Computed values

TaMnZnAl9 [P-6m2] was studied in PBE, where its ρ equals 4.582 g/cm^3, its nearest-neighbor distance averaged over all atoms equals 2.657 Å, its lattice parameter a equals 8.890 Å, its c lattice constant equals 2.881 Å and its Ta-site bond length averaged over the 11 nearest neighbours equals 2.797 Å.
Within PBE+D3(BJ), ordered W0.5Mo0.5S1.5Te0.5 [Imm2, no. 44] (-2.25% biaxial strain in (010), no Poisson relaxation) is found to have a total energy per atom referenced to zero strain of 16.34 meV atom⁻¹ and a ⟨σ∥⟩ (tension positive) of -6.139 GPa.
Within r²SCAN+D3(BJ), K2CdH2Br2 [P4/mmm] is found to have a ρ of 3.337 g/cm^3, a nearest-neighbor distance averaged over all atoms of 2.583 Å, a lattice parameter a of 4.287 Å, a c lattice constant of 9.542 Å and a Cd-site bond length averaged over the 4 nearest neighbours of 2.144 Å.
Within rigid-ion Morse (force field), Li2GeO3 [Cmc21] (+0.5% biaxial strain in the (010) plane) is found to have a V/N of 11.1 Å3/atom. In experiments on unstrained Li2GeO3 (Cmc21), the volume is 10.66 Å³/atom (diffraction).
Within PBEsol, a 2D sheet of ordered W0.5Mo0.5Se2 (uniaxial ΔL/L0 = +1.2% along the in-plane direction orthogonal to a shortest lattice vector) is found to have a lattice parameter a of 3.262 Å, a cell length b of 5.731 Å, a nearest-neighbor distance averaged over all atoms of 2.520 Å, a distance between the outermost atomic planes of 3.326 Å, a min. W–1NN distance of 2.522 Å and a first-shell W bond distance (max.) of 2.526 Å.
ordered Mg0.5Cd0.5F2 [Cmmm, no. 65] was studied in PET-OMAD-S (machine-learned potential) (remark: without LO-TO splitting), where its highest Γ-point phonon frequency equals 480 cm-1.
Hf1 Mo1 N4 V2 [P2/m, no. 10] ((001) plane strained biaxially by -0.8%) was studied in SevenNet-l3i5 (machine-learned potential), where its total energy per atom referenced to zero strain equals 1.771 meV atom⁻¹ and its ⟨σ∥⟩ (tension positive) equals -3.721 GPa.
Within WC, Cu2 Mg1 O4 Ti1 [P-6m2, no. 187] (remark: doubtful: it includes the strain energy of another functional's geometry) is found to have a formation enthalpy of -1.66 eV/atom.